Q: What does DFT-r2SCAN give for Al4P3Sb [I-42m] (remark: without LO-TO splitting)?
A: The maximum zone-center phonon frequency (no LO-TO splitting) is 427 cm-1.

Task: estimate the DFT-PBEsol result for Ba2ZnH6 [P-3m1] (remark: without LO-TO splitting).
Answer: maximum zone-center phonon frequency (no LO-TO splitting) 1200 cm-1

Q: What does PET-MAD-S 1.6 (machine-learned potential) give for MgCdZnO3 [P3m1] (remark: without LO-TO splitting)?
A: The maximum zone-center phonon frequency (no LO-TO splitting) is 599 cm-1.

Q: What does BEEF-vdW give for iron monoboride [Cmcm] (remark: without LO-TO splitting)?
A: The maximum zone-center phonon frequency (no LO-TO splitting) is 778 cm-1.

Task: estimate the DFT-HSE06 result for fluorite-type chromium dioxide (remark: without LO-TO splitting).
Answer: maximum zone-center phonon frequency (no LO-TO splitting) 649 cm-1
In experiments on CrO2 (P42/mnm), the highest zone-centre phonon is 682 cm⁻¹ (polarized Raman spectroscopy).

Q: What does PET-MAD-S 1.6 (machine-learned potential) give for In2Ga3As4Sb [I-4m2] (remark: without LO-TO splitting)?
A: The maximum zone-center phonon frequency (no LO-TO splitting) is 258 cm-1.

Q: What does DFT-PBEsol give for TiNiCu [Cmcm] (remark: without LO-TO splitting)?
A: The maximum zone-center phonon frequency (no LO-TO splitting) is 266 cm-1.

Task: estimate the DFT-r2SCAN result for Cu3NbSe2Te2 [Cmm2] (remark: without LO-TO splitting).
Answer: maximum zone-center phonon frequency (no LO-TO splitting) 309 cm-1

Task: estimate the r2SCAN+rVV10 result for GeClBr [C2/m] (remark: without LO-TO splitting).
Answer: maximum zone-center phonon frequency (no LO-TO splitting) 287 cm-1

Task: estimate the DFT (LDA) result for germanium selenide [R-3m] (in the GeTe lattice) (remark: without LO-TO splitting).
Answer: maximum zone-center phonon frequency (no LO-TO splitting) 214 cm-1
When unstrained GeSe (gamma, hexagonal layered, P63mc) is measured, the highest zone-centre phonon is 269 cm⁻¹ (Raman spectroscopy).

Q: What does HISS give for TiNbVBi [I4/mmm] (+1% biaxial strain in the (100) plane) (remark: without LO-TO splitting)?
A: The maximum zone-center phonon frequency (no LO-TO splitting) is 260 cm-1.

Q: What does rVV10 give for ZrWSe2Te2 [P2/m] (remark: without LO-TO splitting)?
A: The maximum zone-center phonon frequency (no LO-TO splitting) is 243 cm-1.

Q: What does MACE-MPA-0 (machine-learned potential) give for Heusler HfCo2Sn [Fm-3m] (remark: without LO-TO splitting)?
A: The maximum zone-center phonon frequency (no LO-TO splitting) is 192 cm-1.

Task: estimate the DFT-r2SCAN result for InGa2As3 [C2221] (remark: without LO-TO splitting).
Answer: maximum zone-center phonon frequency (no LO-TO splitting) 260 cm-1

Q: What does PET-MAD-S 1.6 (machine-learned potential) give for Pd6Ag2B [Fm-3m] (remark: without LO-TO splitting)?
A: The maximum zone-center phonon frequency (no LO-TO splitting) is 529 cm-1.

Task: estimate the DFT-PBEsol result for LaLuZrGa2 [I-4m2] (under an applied pressure of 8 GPa) (remark: without LO-TO splitting).
Answer: maximum zone-center phonon frequency (no LO-TO splitting) 258 cm-1

Q: What does HSE06+D3 give for krypton [Pm-3n] (remark: without LO-TO splitting)?
A: The maximum zone-center phonon frequency (no LO-TO splitting) is 55 cm-1.

Task: estimate the DFT-PBEsol result for HP3-silicon disulfide (+1% [100] uniaxial strain, lateral dimensions fixed) (remark: without LO-TO splitting).
Answer: maximum zone-center phonon frequency (no LO-TO splitting) 540 cm-1
Measurements on unstrained SiS2 (bulk chain structure of edge-sharing tetrahedra, Ibam) find a highest zone-centre phonon of 630 cm⁻¹ (Raman).

Q: What does SevenNet-l3i5 (machine-learned potential) give for Rh2Ni3 [Immm] (under biaxial strain of -1.5% in the (100) plane, other dimensions fixed) (remark: without LO-TO splitting)?
A: The maximum zone-center phonon frequency (no LO-TO splitting) is 255 cm-1.

Task: estimate the DFT-r2SCAN result for ordered Mg0.5Zn0.5Te [Pmc21] (remark: without LO-TO splitting).
Answer: maximum zone-center phonon frequency (no LO-TO splitting) 260 cm-1

Task: estimate the SG4 result for rubidium hexafluorotantalate [Fm-3m] (+2% [001] uniaxial strain, lateral dimensions fixed) (remark: without LO-TO splitting).
Answer: maximum zone-center phonon frequency (no LO-TO splitting) 678 cm-1

Task: estimate the rVV10 result for Ti2Pt2S3Se5 [Pm] (+0.75% axial strain in the [001] direction) (remark: without LO-TO splitting).
Answer: maximum zone-center phonon frequency (no LO-TO splitting) 312 cm-1

Task: estimate the DFT-r2SCAN result for CsO [Cmce] (+2.25% uniaxial strain along [010]) (remark: without LO-TO splitting).
Answer: maximum zone-center phonon frequency (no LO-TO splitting) 820 cm-1
In the lab, unstrained CsO (Immm) shows a highest zone-centre phonon of 742.5 cm⁻¹ (powder, Raman).

Task: estimate the DFT-PBEsol result for ScAg5 [P4/mmm] (remark: without LO-TO splitting).
Answer: maximum zone-center phonon frequency (no LO-TO splitting) 203 cm-1

Q: What does DFT-HSE06 give for beta-cristobalite AlPO4 [F-43m] (remark: without LO-TO splitting)?
A: The maximum zone-center phonon frequency (no LO-TO splitting) is 1207 cm-1.

Q: What does DFT-PBEsol give for YZr2N3 [P-3m1] (remark: without LO-TO splitting)?
A: The maximum zone-center phonon frequency (no LO-TO splitting) is 499 cm-1.

Task: estimate the DFT-r2SCAN result for Ag4SiGeS6 [Cm] (remark: without LO-TO splitting).
Answer: maximum zone-center phonon frequency (no LO-TO splitting) 568 cm-1

Task: estimate the DFT-PBEsol result for strontium triarsenide [C2/m] (in the BaAs3 lattice) (remark: without LO-TO splitting).
Answer: maximum zone-center phonon frequency (no LO-TO splitting) 224 cm-1

Q: What does DFT-HSE06 give for WCrB2 [Amm2] (remark: without LO-TO splitting)?
A: The maximum zone-center phonon frequency (no LO-TO splitting) is 790 cm-1.

Task: estimate the DFT-r2SCAN result for Hg2Cd2Se3Te [Pm] (-0.75% (100) biaxial strain) (remark: without LO-TO splitting).
Answer: maximum zone-center phonon frequency (no LO-TO splitting) 186 cm-1

Task: estimate the DFT-PBEsol result for ordered In0.75Al0.25As [Pm] (remark: without LO-TO splitting).
Answer: maximum zone-center phonon frequency (no LO-TO splitting) 334 cm-1

Task: estimate the DFT-HSE06 result for PdAuPtSn2 [P3m1] (in the PdAuNiSn2 lattice) (remark: without LO-TO splitting).
Answer: maximum zone-center phonon frequency (no LO-TO splitting) 226 cm-1